Calculated properties

According to r²SCAN0, AlNa$_5$O$_4$ [Pbca, No. 61] has a calculated minimum direct band gap of 5.39 eV, a theoretical density of 2.65 g/cc and a signed distance to the hull of all other phases (positive above) of -3 meV atom⁻¹. At the HSE06 level, ZrGe$_2$O$_6$ [P$\bar{3}$1m, No. 162] shows a calculated minimum direct band gap of 5.50 eV. According to r²SCANh, Zn$_3$TeS$_2$ [Cc, No. 9] has a calculated minimum direct band gap of 2.65 eV, a calculated fundamental gap including spin–orbit effects of 2.55 eV, a theoretical density of 4.82 g/cc and a signed distance to the hull of all other phases (positive above) of 42 meV atom⁻¹. At the HSE06 level, TiS$_2$O$_8$ [Pnma, No. 62] shows a calculated minimum direct band gap of 3.85 eV. At the HSE06 level, Zn(N3)2 [P21/c] shows a calculated minimum direct band gap of 5.29 eV. At the HSE06 level, MnBrF [Pmmn, No. 59] shows a calculated minimum direct band gap of 4.48 eV. According to HSE06, Ag$_6$BaO$_4$ [Pnna, No. 52] has a calculated minimum direct band gap of 2.14 eV, a calculated fundamental gap including spin–orbit effects of 2.06 eV, a theoretical density of 7.08 g/cc and a signed distance to the hull of all other phases (positive above) of -5 meV atom⁻¹. In experiments on HfS3 (monoclinic ZrSe3-type, P21/m), the smallest direct gap is 2.3 eV (nanostructure, UV-vis-NIR absorption). According to HSE06, HfS$_3$ [P2$_1$/m, No. 11] has a calculated minimum direct band gap of 2.03 eV. According to HSE06, Hf2ZrN4 [Pnma] has a calculated minimum direct band gap of 2.01 eV, a theoretical density of 9.83 g/cc and a signed distance to the hull of all other phases (positive above) of -5 meV atom⁻¹. At the r²SCAN+U level, FeNi$_2$SbO$_6$ [R3, No. 146] shows a calculated minimum direct band gap of 2.61 eV and a calculated fundamental gap including spin–orbit effects of 2.52 eV. According to HSE06, CuCaSF [P4/nmm, No. 129] has a calculated minimum direct band gap of 2.81 eV, a theoretical density of 4.20 g/cc and a signed distance to the hull of all other phases (positive above) of 6 meV atom⁻¹. According to HSE06, Ag$_3$SbO$_4$ [P4$_1$22, No. 91] has a calculated minimum direct band gap of 1.45 eV, a theoretical density of 7.48 g/cc and a signed distance to the hull of all other phases (positive above) of 20 meV atom⁻¹.